Computed values

A neutral V(Ga) center in Ga2AlN3 (I-4m2) (30-atom host supercell) was studied in HSE06@PBE, where its computed widest gap near the Fermi level equals 1.905 eV, its computed gap between filled and empty levels equals 1.075 eV, its net spin moment of the cell equals 3 μB and its largest spin moment on one atom equals 0.233 μB. Experiment gives Ga2AlN3 (alloy, P63mc) a band gap of 4.09 eV (film, photoluminescence peak).

Within DFT-PBE, a N(O) center (site 1 of 4) in Ca2WMoO8 (C2) (6.25% N doping) is found to have a lattice constant a of 11.47 Å, a lattice constant b of 6.592 Å, a lattice constant c of 4.975 Å, a mean distance from the doped site to its nearest neighbour of 1.849 Å and a change in volume per atom of 1.320 %.

A neutral P(In) center (next to 1 N) in In2NP (R3m) (pure-element reservoirs, 28-atom supercell) was studied in DFT-r2SCAN, where its formation energy equals 0.0 eV.

A (100) slab of TiPdSi2 (Pmn21) (film thickness 5.9 Å) was studied in DFT-PBE, where its work function equals 4.6 eV.

Within r²SCAN+D3(BJ), a neutral Sc vacancy (site 1 of 4) in Sc8InGaAl2N12 (P-1) (24-atom cell) (remark: doubtful: the moment doesn't fit the electron count, so bands are partly filled on this k-mesh) is found to have a net spin moment of the cell of 2.763 μB and a largest spin moment on one atom of 0.524 μB.

Within BLYP, a neutral V(Sc) center in Sc4InN5 (I4/m) (30-atom host supercell) is found to have a computed widest gap near the Fermi level of 1.345 eV and a computed gap between filled and empty levels of 0.000 eV.

Within DFT-PBE, a (010) slab of NaBiS2 (Fdd2) (film thickness 8.8 Å) is found to have a computed band gap of 1.2 eV. Experimentally, NaBiS2 (alloy, Fm-3m) has a band gap of 1.4 eV (nanostructure, optical absorption).

Cd substituting for Sn (site 1 of 2) in AgCu5Sn2 (Pmm2) (12.5% Cd) was studied in DFT-r2SCAN, where its density of states within about 0.4 eV of the Fermi level equals 0.264 states/eV per atom.